formula  space group  case  theory  remark  result  experimental value
RhRu2  No. 164  (0001) slab, 13.2 Å film  PW91  doubtful: it includes the strain energy of another functional's geometry  surface energy 2.81 J m-2  -
W2Ta  No. 164  (10-10) slab, 11.8 Å film  WC  doubtful: it includes the strain energy of another functional's geometry  surface energy 3.72 J m-2  -
BaSrAlNbO6  No. 139  -  rSCAN  doubtful  harmonic average of the effective mass of holes over crystal directions 1.451 m_0  -
Zn4SnSiO8  I-4  Li substituting for Zn, 1 in 8  r2SCAN+D3(BJ)-ATM  -  cell spin magnetic moment 0.999 μB; largest atomic spin magnetic moment 0.103 μB  -
B20 NiSi  P213  (001) surface, 6.8 Å film  DFT (PBE)  -  surface energy 0.87 J m-2  -
Co2P  Pnma  (001) surface, 9.8 Å film  DFT (PBEsol)  -  surface energy 2.33 J m-2  -
3C-carborundum  -  -  AM05  doubtful: it includes the strain energy of another functional's geometry  E_form -0.23 eV/atom  formation enthalpy -62.7 kJ/mol (3C, 298 K)
ordered Ga0.5Al0.5  No. 6  -  PBE+D3  -  average DOS within approximately ±0.4 eV of the Fermi level 0.361 states/eV per atom  -
HfGeSi4N8  No. 6  -  PET-OMat-S (machine-learned potential)  doubtful: the cell and its end members may not have kept one structure  E_mix (ref. GeSi2N4 and HfSi2N4, both Pm) 21.71 meV atom⁻¹  -
Ga2Al2SiO8  No. 12  (001) slab, 15.0 Å film  DFT (PBE)  -  EA 4.97 eV  -
B19 WIr  -  -  DFT (LDA)  doubtful: it includes the strain energy of another functional's geometry  E_form -0.31 eV/atom  -
TiMoN  No. 109  point defect Bi(Mo), 25% Bi  DFT (LDA)  -  average DOS within approximately ±0.4 eV of the Fermi level 0.680 states/eV per atom  -
CrB-type scandium monosilicide  No. 63  (100) slab, 7.9 Å film  DFT (PBEsol)  -  work function 4.01 eV  -
ordered In0.5Ga0.5Se  No. 123  neutral point defect Ga(In), 32-atom cell  DFT (PBEsol)  -  average outward relaxation of the first-neighbor shell around the defect -0.038 Å; maximum host-atom displacement 0.040 Å  -
chalcopyrite CGSe  -  (110) slab, 7.9 Å film  PBE+D3(BJ)  doubtful: it includes the strain energy of another functional's geometry  surface energy 0.59 J m-2  -
C38-type manganese aluminum germanide  -  (100) slab, 3.8 Å film  DFT (PBEsol)  -  average nearest-neighbor distance ⟨dNN⟩ 2.498 Å; geometric slab thickness excluding atomic radii 2.622 Å; minimum nearest-neighbour distance 2.491 Å  -
CaCdSbI  No. 25  -  WC  -  mean atomic volume 41.5 Å3/atom  -
epsilon-titanium(II) oxide  -  (10-10) slab, 16.0 Å film  DFT (PBE)  -  work function 3.64 eV  TiO (phase not stated): work function 4.7 eV (photoemission spectroscopy)
Mg3ZnO4  Pm-3m  -  SevenNet-0 (machine-learned potential)  -  E_mix (ref. MgO and ZnO, both Fm-3m) -7.189 meV atom⁻¹  -
Ga6TeSe5  No. 8  2D form, 1 layer  PBE+D3(BJ)  doubtful  cleavage energy Ecl 0.31 J m-2  -
ordered SnS1.5Se0.5  No. 156  neutral point defect H(i), 24-atom cell  PBE+D3(BJ)  -  maximum host-atom displacement 0.119 Å  -
AgP2 (silver diphosphide)  No. 14  (001) slab, 10.7 Å film  DFT (PBEsol)  -  average nearest-neighbor distance ⟨dNN⟩ 2.261 Å; geometric slab thickness excluding atomic radii 9.603 Å; minimum nearest-neighbour distance 2.115 Å  -
CaCH2O3Cl  C2/m  -  DFT (r2SCAN)  -  a 9.806 Å; unit cell dimension b 7.328 Å; c lattice constant 6.934 Å  b = 7.38 Å (single crystal, 297 K, single-crystal X-ray diffraction, on the paper's own axes)
MoAl5  P6322  neutral H interstitial, 36-atom cell, Al-rich  PW91  doubtful: it includes the strain energy of another functional's geometry  formation energy E_f 0.54 eV  -
ordered In0.5Al0.5N  No. 26  point defect Cd(In), under +0.8% of biaxial strain in the (001) plane (on the ordered crystal's own axes), 1 in 8  DFT (PBE)  -  a 3.348 Å; unit cell dimension b 5.863 Å; c lattice constant 5.421 Å; average distance from the dopant site to its 4 nearest neighbors 2.268 Å; lattice volume change on a per-atom basis 0.413 %  -
ordered BeTe0.25Se0.75  No. 215  -  PET-MAD-S 1.6+D3(BJ) (machine-learned potential)  -  mean atomic volume 18.2 Å3/atom  -
Pb3Se2Te  No. 12  -  DFT (PBE)  -  calculated E_gap 0.53 eV  -
ordered Mg0.25Zn0.75S0.75Se0.25  No. 8  (010) slab, 3.9 Å film  DFT (PBEsol)  -  EA 3.20 eV  -
In2Hf2O7  No. 12  -  SevenNet-l3i5+D3(BJ) (machine-learned potential)  -  mean atomic volume 15.3 Å3/atom  -
Au3CuSn4  No. 12  (100) slab, 11.0 Å film  PW91  -  surface energy 0.94 J m-2  -
TiVO4  I-4m2  (100) surface, 5.7 Å film  DFT (PBE)  -  surface energy 0.49 J m-2  -
NbRu2Al  P4/mmm  (110) surface, 4.4 Å film  PET-OMAD-S (machine-learned potential)  -  surface energy 2.30 J m-2  -